Calculated properties

Compound	Symmetry	Case	Functional	Remark	Result	lab value
alpha-cristobalite SiO2	P41212, No. 92	-	HSE06 hybrid DFT	-	theoretical minimum direct band gap 7.509 eV	SiO2 (P42/mnm): optical gap = 8.75 eV (single crystal, 290 K, optical absorption threshold)
InBiO4	P2/c, No. 13	-1.5% biaxial strain in the (001) plane	PET-OMAD-S (machine-learned potential)	-	softest optical mode frequency at q = 0 (negative if unstable) 97.95 cm⁻¹	-
Li2BaCaAs2	P-3m1, No. 164	-	PET-OMat-S (machine-learned potential)	without LO-TO splitting	highest optical phonon frequency at Γ 374 cm⁻¹	-
Sr3InO	Pm-3m, No. 221	-	HSE06 hybrid DFT	-	near-Fermi-level density of states (DOS, window half-width ≈ 0.2 eV) 0.702 states/eV per atom	-
KGeP	P3m1, No. 156	-	r2SCAN-L	-	cell volume per atom 25.2 Å³ per atom	-
Sc4Pd3AuAg4	Imm2, No. 44	-	HSEsol	-	near-Fermi-level density of states (DOS, window half-width ≈ 0.4 eV) 0.417 states/eV per atom; mixing energy relative to ScAuAg and ScPdAg in the I4mm structure -0.896 meV atom⁻¹	-
ordered Ga0.75Al0.25N	P3m1, No. 156	+1.2% biaxial strain in the (0001) plane	r2SCAN meta-GGA	-	lattice parameter along the a axis 3.205 angstrom; c-axis length 10.23 angstrom; density ρ 5.329 g/cm^3; mean distance to the closest neighbouring atom 1.937 angstrom; d_min(Al–first shell) 1.893 angstrom; d_max from Al to its first coordination shell 1.932 angstrom	-
BeCdSn2P4	I-4, No. 82	-	DFT (PBEsol)	-	Debye temperature (elastic) 344.6 K	-
Ru2CO	R3m, No. 160	-	OFR2	-	heat of formation 0.11 eV per atom	-
SiTe	Cmc21, No. 36	-1% biaxial strain in the (010) plane	PET-OMAD-S+D3(BJ) (machine-learned potential)	doubtful: it relaxed to a cell whose proportions differ from the given one's by over 8%	softest optical mode frequency at q = 0 (negative if unstable) 64.05 cm⁻¹	-
Al2BiSbO8	Cmmm, No. 65	-	r2SCAN+rVV10	-	average electron effective mass 0.24 mₑ	-
inverse Heusler Mn2FeGa	F-43m, No. 216	-1% biaxial strain in the (001) plane	DFT (PBEsol)	doubtful; without LO-TO splitting	highest optical phonon frequency at Γ 286 cm⁻¹	-
WC-type ZrS	-	+2% biaxial strain in the (10-10) plane, other dimensions held	DFT (PBEsol)	-	near-Fermi-level density of states (DOS, window half-width ≈ 0.2 eV) 0.111 states/eV per atom; strain energy E_s 15.31 meV atom⁻¹; average in-plane stress (tensile positive) 6.829 GPa	-
NbTeS4	C2/m, No. 12	-	rVV10	-	near-Fermi-level density of states (DOS, window half-width ≈ 0.4 eV) 0.527 states/eV per atom; highest phonon frequency at q = 0 for the cell used in the calculation 300.1 cm⁻¹	-
NiO	R-3m, No. 166	-3% uniaxial strain along [1-100], other dimensions held	r2SCANh	doubtful: the step to a band edge, which was taken from another method's bands, may not hold here	theoretical energy band gap 3.98 eV	unstrained NiO (R-3m): band gap = 4.0 eV (powder, O K-edge x-ray emission and absorption)
La3CuSnSe7	P63, No. 173	-1.5% uniaxial strain along [11-20]	HSE06 hybrid DFT	-	theoretical minimum direct band gap 2.245 eV	-
Ca3MgO	Pm-3m, No. 221	on the lattice of Ba3MgO	HSE06 hybrid DFT	-	theoretical energy band gap 0.00 eV	-
YSAt	P21/m, No. 11	-	DFT-LDA	-	cell volume per atom 33.2 Å³ per atom	-
CsCl-type FeV	-	-3% biaxial strain in the (001) plane, other dimensions held	PBEsol+DMFT	-	largest paramagnetic-state d-shell local moment at long times 0.800 μB; largest instantaneous d-shell magnetic moment 1.893 μB; QP mass enhancement 1.941	-
Mg2GaBiO6	R3, No. 146	-	r2SCAN meta-GGA	-	heat of formation -2.03 eV per atom	-
Ag6Al	C2/m	-	GFN1-xTB (tight binding)	doubtful: it relaxed to a cell whose proportions differ from the given one's by over 8%	softest optical mode frequency at q = 0 (negative if unstable) 64.65 cm⁻¹	-
InAl2SbAs2	P3m1, No. 156	-	r2SCAN meta-GGA	-	hole eff. mass (directional harmonic avg.) 0.184 mₑ; G_H 34.44 GPa; modulus of elasticity (Hill average) 87.13 GPa; C11 113.1 GPa; C12 38.23 GPa	-
InGa2AlAs4	Cm, No. 8	-	r2SCAN meta-GGA	without LO-TO splitting	highest optical phonon frequency at Γ 357 cm⁻¹	-
SnPtS4	P-3m1, No. 164	-	PET-OMat-S+D3(BJ) (machine-learned potential)	-	C44 20.01 GPa; ν (Hill average) 0.229	-